Benchmark for C7H8AuBrN2 (P-1)

Volume: experiment: 11.68 Å³/atom (100 K, diffraction) | calculated: r2SCAN+rVV10 11.12 Å³/atom